| Crystal | Symmetry | Case | Theory | Calculated band gap Eg [eV] | measured |
|---|---|---|---|---|---|
| AgBiP2S6 | P-1 | on the r2SCAN+rVV10 structure | an optimally tuned hybrid with spin-orbit coupling | 1.81 | band gap = 1.7 eV (powder, 295 K, diffuse reflectance) |
| half-Heusler NiSbTi | - | single point on the r2SCAN geometry | HSE06 | 0.00 | - |